Calculated properties

CaMnCr₄Se₈ (space group F4̄3m), uniaxial strain ε = -1% along [111]; HSE06 hybrid DFT (remark: without LO-TO splitting); maximum zone-center phonon frequency (no LO-TO splitting) 292 cm^-1
Y₄AgIn (space group P4/mmm); MACE-MPA-0 (machine-learned potential) (remark: without LO-TO splitting); maximum zone-center phonon frequency (no LO-TO splitting) 130 cm^-1
IrPSe (space group P213); r2SCAN meta-GGA (remark: without LO-TO splitting); maximum zone-center phonon frequency (no LO-TO splitting) 421 cm^-1
Na₂TlPS₄ (space group I4̄2m); MACE-MPA-0 (machine-learned potential) (remark: without LO-TO splitting); maximum zone-center phonon frequency (no LO-TO splitting) 496 cm^-1
FeNiCu₂ (space group P4mm); PET-OMat-S (machine-learned potential) (remark: without LO-TO splitting); maximum zone-center phonon frequency (no LO-TO splitting) 276 cm^-1
ZrSn₂S₅Se (space group P3m1), (0001) biaxial strain, ε = -0.8%; rVV10 (remark: without LO-TO splitting); maximum zone-center phonon frequency (no LO-TO splitting) 332 cm^-1
strontium peroxide (space group Cmcm); DFT (PBEsol) (remark: without LO-TO splitting); maximum zone-center phonon frequency (no LO-TO splitting) 898 cm^-1 [experiment: SrO2 (I4/mmm): highest zone-centre phonon 865 cm⁻¹ (powder, Raman)]
Cs₄RbCuO₂Te (space group P4/mmm), +2.25% shear, axes [110] and [001]; HISS (remark: without LO-TO splitting); maximum zone-center phonon frequency (no LO-TO splitting) 622 cm^-1